Computed values

r2SCAN meta-GGA run on CaNiGa2 [Cmcm] finished: volume = 18.0 A^3/atom [experiment: volume = 18.29 Å³/atom (293 K, diffraction)]
r2SCAN meta-GGA run on Pd2AuIn [P4/mmm] finished: bulk modulus B0 = 155 GPa
r2SCAN meta-GGA run on ordered In0.2Ga0.8P0.8Sb0.2 [R3m], shear strain of +2.25% between the [11-20] and [1-100] directions (remark: without LO-TO splitting) finished: maximum zone-center phonon frequency (no LO-TO splitting) = 375 1/cm
SevenNet-l3i5 (machine-learned potential) run on hexagonal Pd2Ge finished: volume = 15.5 A^3/atom
DFT (PBEsol) run on Cu3Au-type Mn3Pt, +1.2% [110] uniaxial strain (remark: doubtful) finished: magnetization M = 0.28 μB per atom
PET-OMAD-S+D3(BJ) (machine-learned potential) run on 3R-silver gallium oxide, shear strain of +3% between the [11-20] and [0001] directions (remark: without LO-TO splitting) finished: maximum zone-center phonon frequency (no LO-TO splitting) = 658 1/cm [experiment: unstrained AgGaO2 (3-layer polytype, R-3m): highest zone-centre phonon = 674 cm⁻¹ (powder, Raman)]
LAK run on PbSiGe2 [Pmm2] finished: volume = 27.8 A^3/atom
DFT (PBEsol) run on MoNiGa [P-62m], constrained to the TaNiGa lattice finished: density of states within about 0.2 eV of the Fermi energy = 1.254 states/eV per atom
DFT (PBEsol) run on Sr2CrWO6 double perovskite [I4/m] (remark: without LO-TO splitting) finished: maximum zone-center phonon frequency (no LO-TO splitting) = 809 1/cm
DFT (PBEsol) run on RbTlBa2Br6 [R3] finished: electron effective mass m* = 1.25 m0
r2SCAN meta-GGA run on Ta3WSi2 [Fmm2] finished: length of lattice vector a = 5.037 Å, b-axis length = 8.597 Å, cell length c = 8.647 Å, crystal density = 13.89 g/cm^3, average nearest-neighbor distance = 2.576 Å
PBEsol+D3 run on CdZn5S5Se [P3m1] finished: electron effective mass m* = 0.15 m0
HSE12 run on delta-AuSn [P63/mmc], +1% uniaxial strain along [0001] finished: lowest zone-center optical phonon frequency (negative if imaginary) = 53.34 1/cm
r2SCAN meta-GGA run on BaV2O6 [Pbam], on the lattice of BaNb2O6 finished: lowest zone-center optical phonon frequency (negative if imaginary) = -487.5 1/cm
PET-OMat-S (machine-learned potential) run on pyrochlore Lu2Ti2O7 [Fd-3m], +1% biaxial strain in the (001) plane, other dimensions held finished: strain-induced change in total energy = 3.255 meV/atom, mean in-plane stress (negative in compression) = 4.444 GPa
DFT (PBEsol) run on cadmium diarsenide [I4_122], -4.5% (110) biaxial strain finished: lowest zone-center optical phonon frequency (negative if imaginary) = 35.42 1/cm
HSE06 hybrid DFT run on RbLiSnCl6 [P312], P = 1 GPa finished: calculated band-gap energy = 4.46 eV
PBEsol+D3(BJ) run on BTe [P-3m1] finished: volume = 19.2 A^3/atom
PET-OMat-S+D3(BJ) (machine-learned potential) run on In2GaAlSb4 [P-4m2] finished: bulk modulus B0 = 45 GPa
rMS-RPBEl run on Mn2VO4 [C2/m] (remark: not the ground state; doubtful: it includes the strain energy of another functional's geometry) finished: E_f = -1.76 eV/atom
r2SCAN meta-GGA run on MgAl2GeN4 [Pm] finished: length of lattice vector a = 5.071 Å, b-axis length = 3.131 Å, cell length c = 5.568 Å, crystal density = 3.887 g/cm^3, average nearest-neighbor distance = 1.868 Å, lattice parameter β (conventional cell) = 90.04 degrees
HSE06 hybrid DFT run on ordered Al0.5In0.5Te [I222] finished: volume = 30.6 A^3/atom
LC-ωPBE run on ZnAlAsS [R3m], ε_biax = -3.6% in the (0001) plane, all other strains zero finished: calculated lowest direct band-gap energy E_dir = 7.130 eV
MACE-MPA-0 (machine-learned potential) run on barium zirconium sulfide [Cmmm] finished: lowest zone-center optical phonon frequency (negative if imaginary) = 31.83 1/cm
WC run on ordered Rb2S0.5Se0.5 [P4/mmm], -0.5% (001) biaxial strain (remark: without LO-TO splitting) finished: maximum zone-center phonon frequency (no LO-TO splitting) = 159 1/cm
DFT (PBEsol) run on Ti3Cu4Sn2 [P-62m] finished: E_f = -0.17 eV/atom
r²SCAN+rVV10 run on In2Ga2AsP2Sb [P2] (remark: doubtful: it includes the strain energy of another functional's geometry) finished: E_f = -0.29 eV/atom
PET-OMAD-S (machine-learned potential) run on ordered Mg0.5Hg0.5Te [P-4m2] finished: average lattice thermal conductivity at room temperature = 0.785 W/mK, κL perpendicular to c at room temperature = 0.885 W/mK, κL,c(300 K) = 0.585 W/mK, mean phonon thermal conductivity κph at room temperature, excluding phonon-isotope scattering = 0.790 W/mK
HISS run on HgIn4As4S [R3m] finished: calculated lowest direct band-gap energy E_dir = 0.718 eV, mh* (harmonic average over directions) = 0.120 m0
PBE0-1/3 run on aluminum arsenate [F-43m] (remark: without LO-TO splitting) finished: maximum zone-center phonon frequency (no LO-TO splitting) = 1152 1/cm
rev-vdW-DF2 run on AuAs [P4/nmm], constrained to the InAs lattice finished: density of states within about 0.2 eV of the Fermi energy = 0.754 states/eV per atom, mean Fermi velocity ⟨vF⟩ = 4.742 10⁵ m/s
r²SCAN+D4 run on Ba2CaGaO [P4/mmm] (remark: doubtful: the cell and its end members may not have kept one structure) finished: alloy formation enthalpy from the Pm-3m parent compounds Ca3GaO and Ba3GaO = 27.36 meV/atom